Simulation summary

LaTaO4 (space group P2/c) by r²SCAN => volume 13.8 A^3/atom; vs measured: LaTaO4 (Cmc21): volume = 13.61 Å³/atom (diffraction)
tetragonal Er2Mg3Ru (space group P4/mmm) by r²SCAN => free-carrier plasma frequency 4.9 eV, r.m.s. band velocity at the Fermi level 0.73 ×10⁶ m/s, ħω_ln 15 meV, λ-weighted rms phonon frequency √⟨ω²⟩ 19 meV, λ⟨ω²⟩ 79 meV², λ-weighted median phonon energy 18 meV
monoclinic Ge2V2O7 (space group C2/c), at T = 300 K by r²SCAN+U => median free path of the heat carriers 60 nm, median vg (heat carriers) 2.9 km/s, τ_median of heat-conducting phonons 18 ps
β-lithium sulfate (space group P2_1/c) by r²SCAN => formation energy per atom -2.04 eV per atom; vs measured: formation enthalpy = -2.1238 eV/atom (298 K)
orthorhombic Ta3B4 (space group Immm) by r²SCAN => vibrational contribution to the free energy at 50 K 77 meV/atom, vibrational contribution to the free energy at 100 K 76 meV/atom, vibrational contribution to the free energy at 200 K 68 meV/atom, vibrational contribution to the free energy at 298 K 54 meV/atom, vibrational contribution to the free energy at 600 K -23 meV/atom, vibrational contribution to the free energy at 1000 K -179 meV/atom
10H-silicon carbide (space group P3m1) by r²SCAN => largest linear electro-optic coefficient 0.29 pm/V, (n³r)_max 4.89 pm/V, max. EO figure of merit n³r/εr (εr parallel to the field) 0.50 pm/V
rhombohedral calcium hafnate (CaHfO3) (space group R-3), electrons as charge carriers by HSE06 + spin-orbit coupling => Seebeck coefficient S at T = 300 K and doping concentration 1e+18 cm⁻³ -401 uV/K, Seebeck coefficient S at T = 300 K and doping concentration 1e+19 cm⁻³ -211 uV/K, Seebeck coefficient S at T = 300 K and doping concentration 1e+20 cm⁻³ -72 uV/K, Seebeck coefficient S at T = 300 K and doping concentration 1e+21 cm⁻³ -93 uV/K
L12 YPd3 by r²SCAN => free-carrier plasma frequency 4.7 eV, r.m.s. band velocity at the Fermi level 0.74 ×10⁶ m/s, ħω_ln 14 meV, λ-weighted rms phonon frequency √⟨ω²⟩ 16 meV, λ⟨ω²⟩ 28 meV², λ-weighted median phonon energy 14 meV
rhombohedral Mg3In2Se6 (space group R3) by r²SCAN (remark: signs depend on the cell's orientation) => SHG tensor component d33 18.9 pm/V, SHG tensor component d11 12.6 pm/V, SHG tensor component d31 -5.43 pm/V, SHG tensor component d22 0.10 pm/V
akimotoite (MgSiO3) (space group R-3), at 300 K by r²SCAN => intragranular κ_lat along the a axis (grain size 100 nm) 18 W/(m K), phonon thermal conductivity in the b direction inside one 100 nm grain 18 W/(m K), phonon thermal conductivity in the c direction inside one 100 nm grain 12 W/(m K)
Ba3YIrO6 (space group R-3c), electrons by HSE06 + spin-orbit coupling => maximum PF/τ at 300 K 15 ×10¹⁰ W/(m K² s), maximum PF/τ at 600 K 39 ×10¹⁰ W/(m K² s), maximum PF/τ at 900 K 50 ×10¹⁰ W/(m K² s)
tetragonal KCoO2 (space group P4/nmm) by r²SCAN+U => square root of the per-axis mean-square displacement (MSD) of K at 298 K 0.117 Å, square root of the per-axis mean-square displacement (MSD) of Co at 298 K 0.080 Å, square root of the per-axis mean-square displacement (MSD) of O at 298 K 0.100 Å